| crystal | space group | case | theory | remark | volume [Å³ per atom] | experiment |
|---|---|---|---|---|---|---|
| InGa2P3 | Cmc21 | - | GFN1-xTB (tight binding) | - | 23.4 | - |
| Mg2CdZn2Se5 | R3m | +1% (0001) biaxial strain | r²SCAN | - | 25.6 | - |
| Hg3Zn2Se5 | R3m | - | GGA-PBEsol | - | 26.2 | - |
| CuIn2AsS2 | I-4m2 | - | LDA | - | 22.5 | - |
| VW3 | P4/mmm | - | r²SCAN+D3(BJ) | - | 15.0 | - |
| FrRbAg2Te2 | P-3m1 | at 3 GPa | HSE | - | 33.4 | - |
| Zr3S4Te2 | P-3m1 | at 1.5 GPa | rVV10 | - | 24.8 | - |
| AuAgF6 | P312 | - | r²SCAN+SOC | - | 14.7 | - |
| Ga3AlP2Sb2 | P3m1 | - | HSE | - | 24.5 | - |
| NaLiHgSiSe4 | I-4 | - | r²SCAN | - | 26.1 | - |
| RbAgCaH4 | I4mm | - | GGA-PBEsol | - | 17.8 | - |
| Ti3Mo3IrAl | R3 | - | HSE | - | 15.2 | - |
| Zn3GaAlO6 | R3m | - | rev-vdW-DF2 | - | 11.1 | - |
| WRh3 | P63/mmc | - | r²SCAN | - | 14.0 | volume = 14.00 Å³/atom (diffraction) |
| LiIrAs2O6 | R3 | - | MACE-MPA-0 (machine-learned potential) | doubtful: it relaxed to a cell whose proportions differ from the given one's by over 8% | 13.5 | - |
| Fe3N2 | I4/mmm | +0.75% strain applied along the [100] axis | GGA-PBEsol | not the ground state | 8.8 | - |